DFT results

Compound, Space group, Case, experimental value, Functional, Remark, Result
Hf5W2, R-3m, -, -, PET-MAD-S 1.6 (machine-learned potential), without LO-TO splitting, highest zone-center phonon 156 cm-1
Mo3Pt4Co, Cmm2, -, -, vdW-DF, -, formation energy -0.14 eV/atom
pyrochlore Sn2La2O7, -, under uniaxial strain of -1% in the [001] direction, "unstrained Sn2La2O7 (pyrochlore, Fd-3m): band gap = 4.5 eV", r2SCAN, -, calculated band gap 3.49 eV
Ni3MnTe2Se2, "Cmm2, no. 35", -, -, PBEsol, -, density of states within about 0.2 eV of the Fermi level 0.579 states/eV per atom; shear modulus (Hill average) 22.75 GPa; Young's modulus (Hill average) 60.21 GPa; Poisson's ratio (Hill average) 0.323; longitudinal speed of sound in a polycrystal 3.601 km/s; transverse speed of sound in a polycrystal 1.840 km/s
C10H20N6NiO8S2, "P-1, no. 2", -, -, rVV10, -, longest distance from S to its first shell of neighbours 1.735 Å
thiourea phase V (CH4N2S), -, -, volume = 11.27 Å³/atom (diffraction), HSE06+D3, -, volume 10.8 Å³/atom
HfW2AlC2, P63/mmc, -, -, PET-OMat-S (machine-learned potential), -, lowest optical phonon at the zone centre (negative if imaginary) 48.95 cm⁻¹
SmKTe2, "R-3m, no. 166", -, -, PBEsol, -, calculated band gap 0.00 eV